Simulation summary

With revTPSS, we obtain for β-Mo$_2$N an average volume per atom of 11.9 Å^3/atom. As measured, Mo2N (I41/amd) has a volume of 11.76 Å³/atom (diffraction).
With AM05, we obtain for SrCu$_2$O$_2$ in I4$_1$/amd, no. 141 an average volume per atom of 14.5 Å^3/atom.
Calculations on RbY(TeO$_3$)$_2$ in Pnma, no. 62 with HSE06+D3 yield an average volume per atom of 17.1 Å^3/atom. In the lab, it shows a volume of 17.90 Å³/atom (298 K, diffraction).
Calculations on pyrochlore Nd$_2$Zr$_2$O$_7$ with HSE06 yield an average volume per atom of 13.9 Å^3/atom. In experiments on Nd2Zr2O7 (Fd-3m), the volume is 13.86 Å³/atom (diffraction).